HSE06@PBE run on YGaN2 (C2/m) finished: calculated minimum vertical band gap = 2.933 eV
MVS run on CrOBrCl3 (P1) finished: calculated minimum vertical band gap = 0.207 eV
HSE12s run on Al2PSb (P3m1) finished: calculated minimum vertical band gap = 0.883 eV
DD-r2SCANH run on GaAlSe2 (P-6m2), -1% biaxial strain in the (0001) plane finished: calculated minimum vertical band gap = 3.003 eV, optical transition energy (median) = 6.436 eV
r²SCAN run on 3R-Lu2CCl2, +1% uniaxial strain along [1-100] finished: calculated minimum vertical band gap = 1.322 eV
r²SCAN run on α-cristobalite silicon(IV) oxide (P4_12_12) finished: calculated minimum vertical band gap = 6.333 eV [measured: SiO2 (P42/mnm): optical gap 8.75 eV (single crystal, 290 K, optical absorption threshold)]
HSE12 run on K2S3 (Cmc21), +2.4% uniaxial strain along [100] finished: calculated minimum vertical band gap = 2.803 eV
HSE06 run on BeHg4Se3S2 (Imm2), at 1 GPa finished: calculated minimum vertical band gap = 0.382 eV
r2SCAN+D3(BJ) run on O1-NiO2 (P-3m1), +2.25% shear strain between [11-20] and [1-100] finished: calculated minimum vertical band gap = 1.355 eV
HSE06 run on In3Ga4P6As (Cm), -0.75% biaxial strain in the (100) plane finished: calculated minimum vertical band gap = 1.838 eV
HSE06 run on BeCaO2 (I-42d), +0.5% biaxial strain in the (001) plane finished: calculated minimum vertical band gap = 6.657 eV, optical transition energy (median) = 11.92 eV, strain energy = 0.342 meV per atom, half-trace of the in-plane stress tensor (compression negative) = 1.093 GPa
mTASK run on B6As5Sb (Cm) finished: calculated minimum vertical band gap = 1.537 eV